Ga2PtZr6 (P-62m)
functional: SevenNet-0 (machine-learned potential)
volume: 20.9 Å³/atom

BiF5 (I4/m)
functional: r2SCAN+D3(BJ)
volume: 14.4 Å³/atom
experiment: volume 15.26 Å³/atom (diffraction)

La2AuZn (P4/mmm), +0.8% biaxial strain in the (001) plane
functional: PBE
volume: 27.1 Å³/atom

Sn2Ge3Si3 (Cm), +0.5% uniaxial strain along [100]
functional: vdW-DF2
volume: 28.2 Å³/atom

KCsI2 (R-3m), at 2 GPa
functional: PBEsol
volume: 43.1 Å³/atom

TaLaPb2O6 (R-3)
functional: PBE
volume: 15.9 Å³/atom

ZrHfSr2O6 (P4/mmm)
functional: MACE-MPA-0 (machine-learned potential)
volume: 14.5 Å³/atom

PdCo6 (P-3m1)
functional: PET-OMat-S (machine-learned potential)
volume: 11.6 Å³/atom

AlInSb2 (R-3m)
functional: PBEsol
volume: 25.3 Å³/atom

Pt2Co2SiGe (P-6m2), at 4 GPa
functional: PBE
volume: 12.9 Å³/atom

Cu5Na3O4 (Cm), -0.8% biaxial strain in the (001) plane
functional: PET-OMat-S+D3(BJ) (machine-learned potential)
volume: 13.5 Å³/atom

Sn2Ge3SiN8 (Pm), -1% biaxial strain in the (001) plane
functional: PBE
volume: 13.4 Å³/atom